First-principles data

Compound, Symmetry, Case, Method, Remark, top zone-centre optical mode [cm⁻¹], experiment
NaNbS2, P63/mmc, -1.5% biaxial strain in the (10-10) plane, DFT-PBE, without LO-TO splitting, 413, -
Hg5S4Se, "Immm, orthorhombic", -, DFT (LDA), without LO-TO splitting, 238, -
W2SeTe3, -, "sheet, +3% in-plane uniaxial strain perpendicular to the shortest lattice vector", PET-OMat-S (machine-learned potential), without LO-TO splitting, 257, -
Sc3In2Al3N8, Cm, -, PET-OMat-S (machine-learned potential), without LO-TO splitting, 681, -
L10 NiFe, "P4/mmm, tetragonal", -, DFT (LDA), without LO-TO splitting, 314, -
Ni3Cd2Ga, "P4/mmm, tetragonal", -, DFT-PBE, without LO-TO splitting, 210, -
In3P2Sb, "P3m1, trigonal", -, DFT (LDA), without LO-TO splitting, 315, "In3P2Sb (alloy, F-43m): highest zone-centre phonon 295 cm⁻¹ (film, room-temperature Raman scattering)"
RbH2PO3Te, "Cm, monoclinic", with the lattice vectors of KH2PO3Te, DFT-PBEsol, without LO-TO splitting, 2319, -
trigonal Te, -, +2% (0001) biaxial strain, PBEsol+D3(BJ), without LO-TO splitting, 129, "unstrained Te (hexagonal (trigonal) tellurium, P3121): highest zone-centre phonon 141.1 cm⁻¹ (Raman)"
Pt2Cu3Al5, "P4/mmm, tetragonal", -, DFT-r2SCAN, without LO-TO splitting, 368, -
Mg3ZnSi2O8, "R-3m, rhombohedral", -, rigid-ion Morse (force field), without LO-TO splitting, 883, -
Ga2SeS, "P-6m2, hexagonal", -1% (0001) biaxial strain, PBE+D3(BJ), without LO-TO splitting, 347, "unstrained GaSe0.5S0.5 (alloy, layered hexagonal, P63/mmc): highest zone-centre phonon 340 cm⁻¹ (Raman spectroscopy)"
YLuCl6, -, "sheet, in-plane strain: +3%, biaxial", PET-OMat-S (machine-learned potential), without LO-TO splitting, 267, -
Al5InN4As2, "Cm, monoclinic", -, PET-OMat-S (machine-learned potential), without LO-TO splitting, 676, -
NaH, Fm-3m, -, DFT-r2SCAN, without LO-TO splitting, 542, "highest zone-centre phonon 500.3 cm⁻¹ (powder, zone-centre TO phonon)"
TiTaNb2Ru4, "Amm2, orthorhombic", -, MACE-MPA-0 (machine-learned potential), without LO-TO splitting, 236, -
monoclinic InSe, "C2/m, monoclinic", -, SevenNet-0+D3(BJ) (machine-learned potential), doubtful: it relaxed to a cell whose proportions differ from the given one's by over 8%; without LO-TO splitting, 219, "InSe (gamma (layered), R3m): highest zone-centre phonon 227 cm⁻¹ (Raman)"
Y2Sc2GaN5, "R3m, rhombohedral", -, SevenNet-l3i5 (machine-learned potential), without LO-TO splitting, 608, -
Sr2ZrCN4, "C2/m, monoclinic", -, PET-MAD-S 1.6 (machine-learned potential), without LO-TO splitting, 695, -
SnC, "P6_3mc, hexagonal", -, DFT-PBEsol, without LO-TO splitting, 646, -
rocksalt CaS, -, +0.75% (001) biaxial strain, DFT-PBE, without LO-TO splitting, 221, "unstrained CaS (Fm-3m): highest zone-centre phonon 229 cm⁻¹ (single crystal, infrared reflection)"
MgGeAs2, "Pna2_1, orthorhombic", -, r2SCAN+D3(BJ), without LO-TO splitting, 304, -
Hg3SSeTe, "P3m1, trigonal", with the lattice vectors of Cd3SSeTe, DFT-PBE, without LO-TO splitting, 236, -
SrNb2C2, P2/m, -, PET-OMat-S (machine-learned potential), without LO-TO splitting, 793, -
SiGe, "R-3m, rhombohedral", -, GFN1-xTB (tight binding), without LO-TO splitting, 389, "Si0.5Ge0.5 (diamond-type random alloy, Fd-3m): highest zone-centre phonon 490 cm⁻¹ (film, 300 K, Raman scattering)"
CaBrCl, "P2/m, monoclinic", "+2.4% (001) biaxial strain, out-of-plane dimension fixed", DFT-PBEsol, without LO-TO splitting, 214, -
CaLa2HfZn4, "R-3m, rhombohedral", -, MACE-MPA-0 (machine-learned potential), without LO-TO splitting, 153, -
La5LuO9, "P3m1, trigonal", -, MACE-MPA-0+D3(BJ) (machine-learned potential), without LO-TO splitting, 526, -
BiTiO3, R3m, -, PET-OMat-S (machine-learned potential), without LO-TO splitting, 473, -
anatase TiO2, I41/amd, -1% uniaxial strain along [001], DFT (LDA), without LO-TO splitting, 638, "unstrained TiO2 (anatase, I41/amd): highest zone-centre phonon 639 cm⁻¹ (powder, Raman)"
NaLiSe2, "P3m1, trigonal", -, SevenNet-l3i5 (machine-learned potential), without LO-TO splitting, 263, -
BaSbCl, "Cc, monoclinic", "+1.5% [010] uniaxial strain, lateral dimensions fixed", DFT-PBEsol, "doubtful: a control may not isolate what it is meant to, or may not be quite as described; without LO-TO splitting", 136, -